* Ni3In2Bi2 [#12], (001) face, 10.2 Å film: DFT (LDA) E_vac − E_F 4.48 eV
* hcp Ru [#194], (0001) face, 17.2 Å film: DFT (PBE) E_vac − E_F 4.98 eV [experiment: work function 5.4 eV ((0001) face)]
* TiGe2 [#71], (010) face, 3.5 Å film: optB86b-vdW (remark: doubtful) E_vac − E_F 4.85 eV
* Ni2Cu3 [#12], (100) face, 3.6 Å film: DFT (PBEsol) E_vac − E_F 4.83 eV
* GeC5Si2 [#8], (010) face, 7.5 Å film: DFT (LDA) E_vac − E_F 5.22 eV
* Cr, (001) surface slab, about 10 Å thick, with Fe for the outermost Cr: DFT (PBE) (remark: doubtful) E_vac − E_F 3.79 eV
* ordered Sn0.5Ge0.5 [#44], (010) face, 14.4 Å film, hydrogen-capped: DFT (LDA) E_vac − E_F 4.09 eV
* MnP, (100) surface slab, about 10 Å thick, with As for the outermost P: DFT (r2SCAN) (remark: doubtful) E_vac − E_F 4.81 eV